Computed values

HgInGaTe4 [#82]; PET-OMAD-S (machine-learned potential); ΔHf -0.26 eV atom⁻¹
WMo3TeS4Se3 [#6]; LDA (remark: doubtful: it includes the strain energy of another functional's geometry); ΔHf -0.82 eV atom⁻¹
BAlAs2 [#156], Be atom occupying an Al lattice site, 1 out of 9; PBEsol; length of lattice vector a 3.619 Å; c 6.233 Å; mean distance between the dopant and its 4 nearest neighbours 2.207 Å; lattice volume change on a per-atom basis -2.399 %
W3Ge2Si4 [#12], (001) surface, film 18.0 angstroms in thickness; PBE (remark: doubtful: it includes the strain energy of another functional's geometry); surface energy 2.60 J/m²
Cs2MgCdBr6 [#164]; LDA+SOC; electron effective mass 0.38 m0
copper [#225], (111) surface, film 10.5 angstroms in thickness; rSCAN; surface energy 1.54 J/m²; vs measured: Cu (Fm-3m): mean surface energy 1.72 J/m² (polycrystal)
Hf2TaS2Se4 [#8], two-dimensional (2D) nanosheet, layer count 1; r²SCAN+rVV10; density of states within about 0.2 eV of the Fermi energy 0.301 states/eV per atom
RhIrO4 [Cmmm], neutral O vacancy (next to 2 Ir and 1 Rh), 24-atom cell; PBE; density of states within about 0.4 eV of the Fermi energy 0.474 states/eV per atom
Bi4Sb4S6Te5Se [#6]; HSE06+D3(BJ) (remark: doubtful: it includes the strain energy of another functional's geometry); mixing energy relative to Bi2Sb2S3Te3 and Bi2Sb2S3Se3 in the R3m structure -4.519 meV per atom
Ta2VCN2 [Amm2]; MACE-MPA-0 (machine-learned potential); mean atomic volume 11.1 A^3/atom
Al4P2S3 [P-6m2]; PBE; mean atomic volume 19.1 A^3/atom
GaAlP2 [#160], (11-20) surface, film 7.8 angstroms in thickness; WC; electron affinity (EA) 4.15 eV
1T-TiSe2 [P-3m1], Bi substituting for Ti, 1 in 9; rVV10; density of states within about 0.4 eV of the Fermi energy 0.344 states/eV per atom
α-quartz silicon(IV) oxide [#154]; revPBE; mean atomic volume 13.8 A^3/atom; vs measured: volume 12.62 Å³/atom (diffraction)
Ga2Al3AsSb4 [#8], neutral Sb-site vacancy (site 2 of 4), 30-atom supercell, referenced to the pure elements; r2SCAN (remark: doubtful: it includes the strain energy of another functional's geometry); formation energy 3.34 eV
B20 ruthenium monosilicide, neutral H at an interstitial site, in the silicon-rich limit, using a cell of 32 atoms; PBE (remark: doubtful: it includes the strain energy of another functional's geometry); formation energy 0.91 eV
EuAg3Au2 [#65]; MACE-MPA-0 (machine-learned potential); Voigt–Reuss–Hill shear modulus 26.78 GPa; Young's modulus E in the Hill approximation 71.39 GPa; highest Γ-point phonon frequency of the simulation cell 167.3 cm^-1; mixing energy relative to EuAu5 and EuAg5 in the P6/mmm structure -21.70 meV per atom; isotropic Poisson ratio (VRH) 0.333; polycrystalline longitudinal elastic wave velocity vl 3.116 km/s
ZrSn2S6 [#12]; r²SCAN+D3(BJ); length of lattice vector a 13.37 Å; b-axis lattice constant 3.657 Å; c 8.792 Å; calculated density 4.167 g/cm3; mean nearest-neighbor separation 2.559 Å; β (conventional cell) 105.0 °
HfSnS4 [#74], (110) surface, film 10.4 angstroms in thickness; PET-OMAD-S (machine-learned potential); surface energy 0.46 J/m²
GeSiO4 [#47]; PBE0@PBE; calculated bandgap energy 5.29 eV
scandium orthoaluminate [#161], (11-20) surface, film 10.1 angstroms in thickness; PW91; ionization energy 6.69 eV
iridium sesquiselenide [#60]; PBEsol; length of lattice vector a 8.871 Å; b-axis lattice constant 6.311 Å; c 6.438 Å; calculated density 11.45 g/cm3; mean nearest-neighbor separation 2.444 Å; shortest interatomic contact 2.432 Å
YNbSe4 [#10], two-dimensional (2D) nanosheet, 3 monolayers; LDA; electron work function 5.92 eV
Al3InSb2Bi2 [#42]; PBE+D3(BJ) (remark: doubtful: the cell and its end members may not have kept one structure); mixing energy relative to In2SbBi and Al2SbBi in the P4mm structure 25.25 meV per atom
Sr2MnO4 [I4/mmm], neutral Mn-on-Sr antisite, 28-atom cell; WC; M_tot per cell 5 μB; maximum local spin moment 4.491 μB
Sn3CSi12 [I-4m2]; r2SCAN; density of states within about 0.4 eV of the Fermi energy 0.138 states/eV per atom; mixing energy relative to SnSi3 and CSi3 in the P-4m2 structure 127.4 meV per atom
Na2ReI6 [#148]; LDA (remark: doubtful); electron effective mass 0.79 m0
Au [Fm-3m], Ni substituting for Au, 1 in 27; PBE; density of states within about 0.4 eV of the Fermi energy 0.339 states/eV per atom
Hf4ZrC2N3 [#44], (010) surface, film 6.9 angstroms in thickness; PET-OMat-S (machine-learned potential); surface energy 1.37 J/m²
Ta6NbRu5Cu2 [#6], neutral Ru on the Cu site (13-fold site), 28-atom supercell, referenced to the pure elements; PET-OMat-S (machine-learned potential); formation energy -0.95 eV
L11 PtCu [#166], (11-20) surface, film 8.2 angstroms in thickness; WC; density of states within about 0.2 eV of the Fermi energy 0.863 states/eV per atom
CdZn5O6 [#156], S atom occupying an O lattice site (site 4 of 6), 1 out of 24; HSE06@PBE; calculated widest DOS gap near the Fermi level EF 1.490 eV; calculated occupied-unoccupied gap 1.490 eV